DFT results

compound, space group, case, theory, remark, result, lab value
trigonal GePb11, P31m, -, PET-OMAD-S (machine-learned potential), -, lowest ω_opt(Γ) (< 0 if imaginary) 12.03 1/cm, -
tetragonal Ca2MnO3Br, P4/nmm, -, optB86b-vdW, not the ground state, net magnetic moment μ 0.57 μB per atom, -
Ru2NiCu5, C2/m, -, r2SCAN, -, density of states within about 0.2 eV of the Fermi energy 0.812 states/eV per atom, -
tetragonal NbAg4, I4/m, -, HSE06, without LO-TO splitting, highest Γ-point phonon frequency 179 1/cm, -
monoclinic NaZrPO5, C2/c, "+3.6% (001) biaxial strain, out-of-plane dimension fixed", DD-r²SCANH, -, calculated energy band gap 7.37 eV, -
pyrite-type plumbic oxide, -, +0.5% isotropic strain within the (001) plane, MACE-MPA-0 (machine-learned potential), -, atomic volume 13.7 Å^3/atom, unstrained PbO2 (P42/mnm): volume = 13.88 Å³/atom (diffraction)
tetragonal V3Re5, P4/mmm, -, AM05, -, calculated energy band gap 0.00 eV, -
orthorhombic bismuth orthoniobate, Cmc21, -1% uniaxial deformation along [010], PET-OMat-S (machine-learned potential), -, atomic volume 14.6 Å^3/atom, unstrained BiNbO4 (P-1): volume = 13.55 Å³/atom (diffraction)
orthorhombic ordered In0.875Al0.125Sb, Pmm2, -, r2SCAN, doubtful, density of states within about 0.4 eV of the Fermi energy 0.402 states/eV per atom, -
triclinic SnC2N2Se2, P-1, -, rev-vdW-DF2, -, E_form 0.24 eV per atom, -
C4H7BrClNS2, Cc, -, PET-MAD-S 1.6 (machine-learned potential), -, atomic volume 13.8 Å^3/atom, -
trigonal Al6Se5S, P3m1, +1.5% isotropic strain within the (0001) plane, LDA, -, reciprocal of the direction-averaged inverse hole effective mass 0.541 m_0, -
orthorhombic Ti3Co2PdSi3, Amm2, -, MACE-MPA-0 (machine-learned potential), -, atomic volume 13.6 Å^3/atom, -
monoclinic C9H4ClN3S2, P21/c, -, PBEsol0, -, calculated E_g (direct) 3.289 eV, -
triclinic C4H4TlI3N2, P-1, +0.75% uniaxial deformation along [010], r²SCAN+D3(BJ), doubtful, electron effective mass m* 1.99 m_0, -
monoclinic GaAl7P2As6, Pm, -, evGW0@PBEsol, -, calculated E_g (direct) 2.039 eV, -
Ba3Ta2CrO9, P-3m1, +1% uniaxial strain along [0001], r2SCAN, doubtful, degree of spin polarisation around E_F -61.81 %, -
tetragonal HfTa3Mo4, P4/mmm, -, PBEsol, -, density of states within about 0.2 eV of the Fermi energy 0.911 states/eV per atom, -
Cr3WTi2C6, C2/m, -3% uniaxial strain along [010], PBEsol+DMFT, -, highest long-lived on-site d-electron moment in the paramagnetic (PM) phase 0.927 μB; max. instantaneous d moment 2.096 μB; mass enhancement factor 1.846, -
triclinic C10H18Br2N4S2Sn, P-1, pressurized to 6 GPa, rVV10, doubtful: the cell's symmetry or starting geometry may have kept it from a lower structure, lowest ω_opt(Γ) (< 0 if imaginary) -67.16 1/cm, -
trigonal HfTi3Si2C6, P3m1, +0.8% uniaxial deformation along [11-20], B3PW91, -, calculated energy band gap 1.81 eV, -
tetragonal Co2Ti3Al3, P4/mmm, -, r2SCAN, -, density of states within about 0.2 eV of the Fermi energy 0.628 states/eV per atom, -
tetragonal NbRu3, I4/mmm, -1.2% uniaxial deformation along [001], LDA, -, atomic volume 14.1 Å^3/atom, -
wurtzite manganese monotelluride, -, -, LAK, not the ground state, net magnetic moment μ 2.50 μB per atom, -
orthorhombic Ni4Ru3Al, Pmmm, "+1.5% (001) biaxial strain, out-of-plane dimension fixed", r2SCAN, -, mean nearest-neighbour (NN) spacing 2.582 Å; min. Al–1NN distance 2.594 Å; longest center-to-vertex distance in the Al coordination polyhedron 2.611 Å, -
rhombohedral Pd3WSe5, R3, -, M06-SX, -, density of states within about 0.2 eV of the Fermi energy 0.249 states/eV per atom, -
tetragonal Cd2Be3Se5, I-4m2, -, HSE06, -, electron effective mass m* 0.18 m_0, -
orthorhombic TiW2Al6, C222, pressurized to 12 GPa, r2SCAN, -, atomic volume 14.5 Å^3/atom, -
monoclinic Ti2Mo, C2/m, -, r2SCAN, -, a 9.655 Å; unit cell dimension b 4.457 Å; lattice constant c 5.570 Å; calculated density 6.496 g cm⁻³; mean nearest-neighbour (NN) spacing 2.653 Å; angle between the a and c axes of the conventional cell 125.2 degrees, -
tetragonal WRu5Al4, P4/mmm, -, LDA, -, density of states within about 0.2 eV of the Fermi energy 0.742 states/eV per atom, -
hexagonal Te2Se, P63mc, -1.5% uniaxial deformation along [0001], LDA, -, calculated energy band gap 0.41 eV, -
orthorhombic LaLuTa2N4O2, Fmm2, -, MACE-MPA-0+D3(BJ) (machine-learned potential), -, atomic volume 12.6 Å^3/atom, -